DFT results

Crystal, Space group, Method, Remark, Result, experiment
Th2Hf3, Cmcm, DFT (r2SCAN), -, magnetic moment 0.00 μB per atom, -
Cd1 Cs1 Sc1 Se3, Cmcm, DFT (r2SCAN), -, density 4.86 g/cm^3; energy above the convex hull of competing phases 39 meV atom⁻¹; crystal binding energy relative to isolated atoms 3.70 eV/atom, -
La2 O32 Sr29(110) slab, C2/m, DFT (r2SCAN), may be polar, surface energy 0.81 J/m^2, -
LiLu2AgO4, P-3m1, r2SCAN+rVV10, -, magnetic moment 0.00 μB per atom, -
Li2Hf5B8, P-3m1, DFT (PBEsol), -, density 9.04 g/cm^3; energy above the convex hull of competing phases 50 meV atom⁻¹; electronic density of states at the Fermi level N(EF) 0.37 per eV per atom, -
O4 Sb1 Sc1, P2/c, r2SCAN+rVV10, -, splitting between the lowest and next conduction bands at the conduction band minimum 1.27 eV; smallest energy separation to the next band among states near the valence band maximum 0.00 eV; lowest hole effective mass in any crystal direction 1.80 m₀; largest principal effective mass of holes 5.61 m₀; magnitude of the exchange splitting of the valence band edge 0.00 eV; energy separation between the highest and second-highest valence bands at the VBM k-point 0.56 eV, -
CdIn2S4, Imma, r2SCANh, -, computed Eg 1.35 eV, "CdIn2S4 (Fd-3m): band gap = 2.2 eV (single crystal, 0 K, electrical measurements)"
Ag4 Cu4 Ga4 Gd1 In3 Se16, P-4, HSEsol, -, magnetic moment 0.22 μB per atom, -
As6 Co3 Na1 Ni1 Si1 Zr6, P3m1, DFT (r2SCAN), -, heat of formation -0.92 eV/atom, -
SnWO4, Pnna, hybrid DFT (HSE06), -, computed Eg 2.39 eV, "band gap = 1.7 eV (α, approximate)"
Ge3 Mn5, P63/mcm, DFT (r2SCAN), -, V/N 14.0 Å^3/atom, -
O17 Ti9, C2/m, DFT (r2SCAN), -, heat of formation -3.27 eV/atom, -